{"compound": "MnCN2", "space_group": "R-3m", "method": "AM05", "maximum local spin moment [μB]": 4.304}
{"compound": "NaCeSe2", "space_group": "R-3m", "method": "DFT-LDA", "maximum local spin moment [μB]": 0.850}
{"compound": "Ca2NiPd", "space_group": "Fm-3m", "system": "on the lattice of Ca2PtPd", "method": "HSEsol", "remark": "doubtful", "maximum local spin moment [μB]": 0.508}
{"compound": "CrSeTe", "space_group": "P3m1", "method": "HSE03", "maximum local spin moment [μB]": 3.115}
{"compound": "Ra2LaOsO6", "space_group": "Fm-3m", "method": "r²SCAN+rVV10", "remark": "not the ground state", "maximum local spin moment [μB]": 1.607}
{"compound": "La2InFeO6", "space_group": "R-3", "method": "WC+U", "remark": "not the ground state", "maximum local spin moment [μB]": 4.189}
{"compound": "VPb2Br6", "space_group": "C2/m", "method": "HSE", "maximum local spin moment [μB]": 2.675}
{"compound": "Ba2LaRuO6", "space_group": "R-3", "system": "-1% uniaxial strain along [11-20]", "method": "mTASK", "remark": "not the ground state", "maximum local spin moment [μB]": 2.242, "experimental value": "unstrained Ba2LaRuO6 (P-1): ordered moment 1.96 μB (powder, for Ru, neutron diffraction)"}
{"compound": "Ba2ErPO6", "space_group": "Fm-3m", "method": "HSE", "maximum local spin moment [μB]": 2.939}
{"compound": "CdMn2ZrO6", "space_group": "R3", "method": "DFT-LDA", "maximum local spin moment [μB]": 4.568}
{"compound": "VInSbF6", "space_group": "P3", "system": "+1% biaxial strain in the (0001) plane", "method": "r²SCAN", "maximum local spin moment [μB]": 2.362}
{"compound": "CuCd2As2O8", "space_group": "P-1", "method": "r²SCAN", "maximum local spin moment [μB]": 0.694}
{"compound": "Gd2O2S", "space_group": "P-3m1", "system": "on the lattice of Er2O2S", "method": "r²SCAN+SOC", "maximum local spin moment [μB]": 6.724, "maximum on-site orbital magnetic moment (absolute value) [μB]": 0.005, "experimental value": "unstrained Gd2O2S (P-3m1): ordered moment 6.78 μB (powder, for Gd, 1.8 K, magnetisation plateau above 12 T)"}
{"compound": "NiRe2O8", "space_group": "P-3m1", "system": "+2% biaxial strain in the (0001) plane", "method": "RS-DDH", "maximum local spin moment [μB]": 1.775}
{"compound": "TiCrSi3C5", "space_group": "P3m1", "method": "DFT-LDA", "maximum local spin moment [μB]": 1.759}
{"compound": "ordered CdMnSe0.5Te1.5", "space_group": "P3m1", "system": "on the lattice of Cd2Zn2SeTe3", "method": "r²SCAN+rVV10", "maximum local spin moment [μB]": 4.513}